r2SCAN run on Mn3GaN (Pm-3m) finished: V/N = 12.7 Å^3/atom [experiment: volume 11.85 Å³/atom (diffraction)]
HSE06 run on Zn2PN3 (Cmc21) finished: V/N = 10.5 Å^3/atom
r2SCAN run on Be₇BAs₃ (No. 160) finished: V/N = 12.2 Å^3/atom
r²SCAN+rVV10 run on TaCBr (No. 156) finished: V/N = 18.8 Å^3/atom
r²SCAN+rVV10 run on PbB₂O₃F₂ (No. 31) finished: V/N = 10.0 Å^3/atom
r2SCAN run on Pd₅Mg₄Gd (No. 83) finished: V/N = 17.1 Å^3/atom
r²SCAN+U run on Cr2O3F (Cc) finished: V/N = 9.9 Å^3/atom
r²SCAN+rVV10 run on CsSbS2 (Pbcn) finished: V/N = 35.2 Å^3/atom [experiment: CsSbS2 (P21/c): volume 32.64 Å³/atom (diffraction)]
PBE run on Mn₆Cs₃Te₈ (No. 5) finished: V/N = 36.4 Å^3/atom
r²SCAN+U+rVV10 run on Co₂Sr₃O₅Cl₂ (No. 68) finished: V/N = 15.2 Å^3/atom [experiment: Co2Sr3O5Cl2 (I4/mmm): volume 15.06 Å³/atom (diffraction)]
r²SCAN+U run on Mn2V5O8 (C2/m) finished: V/N = 10.9 Å^3/atom
r²SCAN+U run on NbNi₂Ba₃O₉ (No. 160) finished: V/N = 13.8 Å^3/atom
r²SCAN+D4 run on BOF (No. 31) finished: V/N = 8.7 Å^3/atom
r²SCAN+rVV10 run on KOH·4H₂O (No. 38), NSP calculation finished: V/N = 7.8 Å^3/atom [experiment: KH9O5 (P21/c): volume 9.34 Å³/atom (diffraction)]
r2SCAN run on Bi₂MnTi₄Li (No. 140) finished: V/N = 18.4 Å^3/atom
PBE run on Ta3B8 (P6/mmm) finished: V/N = 9.7 Å^3/atom
r2SCAN run on YCaNaF₆ (No. 44) finished: V/N = 13.2 Å^3/atom
r²SCAN+rVV10 run on ZrCa₂Te₄ (No. 65) finished: V/N = 34.1 Å^3/atom
r2SCAN run on Al₂Ga₂CuNi₅ (No. 166) finished: V/N = 11.6 Å^3/atom
r²SCAN+rVV10 run on Ca₃O₅H₄ (No. 164) finished: V/N = 11.2 Å^3/atom
r2SCAN run on ilmenite-type CuVO3 (R-3) finished: V/N = 9.9 Å^3/atom
r2SCAN run on AgCsCl₂ (No. 140) finished: V/N = 33.8 Å^3/atom [experiment: AgCsCl2 (Cmcm): volume 29.84 Å³/atom (diffraction)]
r2SCAN run on TcZrP (No. 62) finished: V/N = 15.6 Å^3/atom
r²SCAN+D4 run on IrTeCl (Pmmn) finished: V/N = 23.6 Å^3/atom
r²SCAN+U+rVV10 run on Ca2Fe2O5 (I-42m) finished: V/N = 12.8 Å^3/atom [experiment: Ca2Fe2O5 (Pnma): volume 12.40 Å³/atom (diffraction)]
r²SCAN+rVV10 run on NaHfON (R-3m) finished: V/N = 12.4 Å^3/atom
r2SCAN run on Al₄Ga₃YO₁₂ (No. 59), NSP calculation finished: V/N = 9.2 Å^3/atom
PBE run on MgDyLaSrS₅ (No. 36) finished: V/N = 23.7 Å^3/atom
PBE run on InYTe₂ (No. 166) finished: V/N = 34.3 Å^3/atom
r2SCAN run on Al₄Nb (No. 87) finished: V/N = 16.0 Å^3/atom
r²SCAN+U run on RbCoO2 (Pca21) finished: V/N = 16.8 Å^3/atom
r²SCAN+U run on Mo₂RbF₇ (No. 225) finished: V/N = 14.1 Å^3/atom